DFT results

Compound & Space group & Case & expt. & Functional & Volume [Å³ per atom] \\
\hline
tetragonal MoIrO$_{6}$ & P4/mmm & under an applied pressure of 20 GPa & - & PET-OMat-S (machine-learned potential) & 12.6 \\
InGaTe2 & I222 & - & - & MACE-MPA-0 (machine-learned potential) & 31.3 \\
Ba5Cl2Br8 & P4/n & - & - & PET-OMAD-S (machine-learned potential) & 34.1 \\
orthorhombic ScTaO$_{4}$ & Cmmm & - & - & PBEsol & 11.8 \\
monoclinic Ga$_{3}$AlPBi$_{3}$ & Cm & - & - & WC & 29.1 \\
hexagonal ordered CdBr$_{1.5}$I$_{0.5}$ & P$\bar{6}$m2 & - & - & LDA & 34.2 \\
bcc Nb & - & - & volume 17.98 Å³/atom (diffraction) & LAK & 19.0 \\
monoclinic ZrGe$_{3}$O$_{8}$ & C2/m & under an applied pressure of 6 GPa & - & PBE & 10.5 \\